DFT results

crystal, space group, case, method, remark, highest zone-center phonon [cm-1], experimental value
Nb8Cr, I4/mmm, -, r²SCAN, without LO-TO splitting, 211, -
YFe2SiP, I4mm, -, r²SCAN, without LO-TO splitting, 433, -
Ir5Ni, P4/mmm, -, GGA-PBEsol, without LO-TO splitting, 254, -
PbNb2GaSb2, P-4m2, on the lattice of GeNb2GaSb2, r²SCAN, without LO-TO splitting, 255, -
Ga3AlN3As, Pm, +2.4% biaxial strain in the (001) plane, SevenNet-0 (machine-learned potential), without LO-TO splitting, 491, -
CsKBr2, R-3m, at 2 GPa, HSE, without LO-TO splitting, 135, -
SrHgSn, P63mc, +1% uniaxial strain along [0001], r²SCAN, without LO-TO splitting, 135, -
MgSc2GeO6, R3, -, GGA-PBEsol, without LO-TO splitting, 649, -
FeIr7, Fm-3m, at 5 GPa, r²SCAN, not the ground state; without LO-TO splitting, 220, -
BeZn2Se3, Imm2, -, r²SCAN, without LO-TO splitting, 484, "BeZn2Se3 (alloy, F-43m): highest zone-centre phonon 466 cm⁻¹ (Raman backscattering)"
LiAgPb2Cl6, R3, -, r²SCAN, without LO-TO splitting, 226, -
Sn2Ge7Si3, P3m1, +1.5% shear strain between [1-100] and [11-20], GFN1-xTB (tight binding), without LO-TO splitting, 421, -
PH4Br, P4/nmm, -, HSE06+D3, without LO-TO splitting, 2496, -
CaB2HfO6, R-3c, -, MACE-MPA-0 (machine-learned potential), without LO-TO splitting, 1181, -
InGa5P6, R3, -, GFN1-xTB (tight binding), without LO-TO splitting, 347, -
In4NP2As, P-4m2, -, GGA-PBEsol, without LO-TO splitting, 393, -
YP5, P21/m, "+1.6% uniaxial strain along [010], other dimensions held", GGA-PBEsol, without LO-TO splitting, 486, -
Pb2GeSn, Pmm2, at 3 GPa, MACE-MPA-0 (machine-learned potential), without LO-TO splitting, 209, -
Hf2Bi, I4/mmm, -, HSE, without LO-TO splitting, 177, -
Sr2MgS3, P-3m1, -, GGA-PBEsol, without LO-TO splitting, 311, -
Sc6GaN7, Immm, -, MACE-MPA-0 (machine-learned potential), without LO-TO splitting, 620, -
ScAlCO, P63mc, -1.6% uniaxial strain along [1-100], r²SCAN, without LO-TO splitting, 838, -
ScInCO, R-3m, -, SevenNet-0 (machine-learned potential), without LO-TO splitting, 505, -
Y4PNS2, P2/m, -, PET-OMat-S (machine-learned potential), without LO-TO splitting, 360, -